Compound	Symmetry	Case	observed	Functional	Remark	Result
ordered Sr$_{0.5}$Ca$_{0.5}$Sc$_{2}$O$_{4}$	F-43m	biaxial ε$_{∥}$ = +1.5%, (110) plane	-	r2SCAN	without LO-TO splitting	highest Γ-point phonon frequency 636 cm-1
Cs$_{2}$AuBr	R3m	lattice parameters set to Cs$_{2}$AuI values	-	WC	-	theoretical band-gap energy 2.94 eV
beta-Al2TiO5	Cmcm	-0.75% biaxial strain in the (100) plane	-	AM05	-	theoretical direct band gap 3.229 eV
In3SbP2As2	Amm2	on the lattice of In3GaP2As2	-	HSE06	-	theoretical band-gap energy 0.00 eV
NbS	P-6m2	biaxial ε$_{∥}$ = -1%, (10-10) plane	unstrained NbS (P-6m2): volume = 15.55 Å³/atom (diffraction)	SevenNet-0 (machine-learned potential)	-	atomic volume 15.7 Å^3/atom
ordered K$_{0.5}$Rb$_{0.5}$GaTe$_{2}$	I422	-	-	PBEsol	-	incompressibility 20 GPa
LaScO3	P21/m	-	LaScO3 (Pnma): refractive index = 2.11 (film, ellipsometry at 400 nm)	HSE06+BSE	doubtful	E$_{b}$ (lowest direct exciton) 0.646 eV; energy of the first bright exciton 4.782 eV; real part of the complex refractive index at 589 nm with excitonic effects 2.018
tetragonal AgGaS$_{2}$	-	-	highest zone-centre phonon = 368.3 cm⁻¹ (E(TO) mode)	r2SCAN+D3(BJ)	without LO-TO splitting	highest Γ-point phonon frequency 368 cm-1
ZrAgAl$_{2}$	P4/mmm	lattice parameters set to ZrCuAl$_{2}$ values	-	HSE06	-	theoretical band-gap energy 0.00 eV
V$_{6}$B$_{3}$C	Amm2	-	-	r2SCAN	-	theoretical density 6.081 g/cm^3; mean nearest-neighbour distance 2.052 Å; a-axis lattice constant 2.998 Å; cell parameter along the b axis 7.985 Å; c-axis lattice parameter 7.986 Å; average V-site bond length (first coordination sphere) 2.361 Å
ordered Mg$_{0.25}$Cd$_{0.25}$Zn$_{0.5}$Se	P3m1	-	-	r2SCAN	without LO-TO splitting	highest Γ-point phonon frequency 310 cm-1
ScAgO$_{2}$	P6$_{3}$/mmc	biaxial ε$_{∥}$ = -0.5%, (0001) plane	-	r2SCAN	-	hole effective mass (harmonic mean over directions) 1.502 m₀; strain energy E$_{s}$ 0.745 meV atom⁻¹; mean in-plane stress σ$_{∥}$ (positive = tensile) -1.242 GPa